Computed values

Formula; Symmetry; Case; Method; Result; measured
Ga2B5As2Sb5; R3m, #160; -; PET-OMat-S (machine-learned potential); bulk modulus K 80 GPa; -
Pt2CoSc3; P4/mmm, #123; -; MACE-MPA-0 (machine-learned potential); lowest zone-center optical phonon frequency (negative if imaginary) 66.36 cm-1; -
ordered Hf0.5Zr0.5Si; P4/mmm, #123; +1% [100] uniaxial strain; r²SCAN; lowest zone-center optical phonon frequency (negative if imaginary) 98.27 cm-1; -
Pb4STe3; P4/mmm; -; HSE; computed E_gap 0.59 eV; -
C3H5F5NNb; Pna21, #33; -; r²SCAN+D3(BJ); E_form -1.40 eV atom⁻¹; -
Zn3Be2Se3Te2; R3m, #160; -; GW (G0W0@r²SCAN); computed smallest valence-to-conduction band gap at the same k-point 2.218 eV; -
Sn2ZrS6; P-31c, #163; -; HSEsol; computed smallest valence-to-conduction band gap at the same k-point 1.608 eV; -
Pd2PtFe2Mn; C2/m, #12; -; PBEsol+DMFT; computed E_gap 0.00 eV; -
Al3NiPt2Hf3; P-62m, #189; +2.4% [0001] uniaxial strain; GGA-PBEsol; V/N 16.6 Å³ per atom; -
LiF5; I41/amd; -; PET-MAD-S 1.6 (machine-learned potential); lowest zone-center optical phonon frequency (negative if imaginary) -347.3 cm-1; -
WNi5PtCu5; Cm; -; r²SCAN; "unit cell dimension a 11.03 Å; b 3.667 Å; c-axis length 6.964 Å; calculated density 11.67 g/cm³; mean nearest-neighbour (NN) spacing 2.483 Å; conventional unit cell angle β 90.33 °"; -
Ni6NbGe6; P6/mmm, #191; -; HSE; "C33 414.2 GPa; C44 77.69 GPa; Hill-averaged Poisson ratio 0.295; longitudinal sound velocity v_l (polycrystalline) 5.797 km/s; transverse acoustic velocity v_T in polycrystalline form 3.125 km/s; elastic Debye temperature θ_D 443.1 K"; -
ZnTlSbBr6; P312, #149; fixed TlCdSbBr6 cell; GGA-PBEsol; "C13 8.84 GPa; C33 12.77 GPa; C44 5.65 GPa; Hill-averaged Poisson ratio 0.315; longitudinal sound velocity v_l (polycrystalline) 2.148 km/s; transverse acoustic velocity v_T in polycrystalline form 1.117 km/s"; -
fct PtCo; -; -0.5% [001] uniaxial strain; optB88-vdW; "mean density of states in a window of roughly ±0.2 eV centred on E_F 1.156 states/eV per atom; ⟨v_F⟩ 3.655 10⁵ m/s; spin polarization around the Fermi energy -64.70 %; maximum local spin moment 1.810 μB; E_strain 0.272 meV atom⁻¹; uniaxial stress (tension positive) -1.042 GPa"; PtCo (P4/mmm): ordered moment = 1.7 μB (for Co, on a powder)
TaMo2B2; P4/mbm; +0.8% biaxial strain in the (001) plane; HSE; V/N 11.8 Å³ per atom; -
Cu3Zr5; P4/mmm, #123; +0.5% isotropic strain within the (001) plane; LAK; mean density of states in a window of roughly ±0.2 eV centred on E_F 0.827 states/eV per atom; -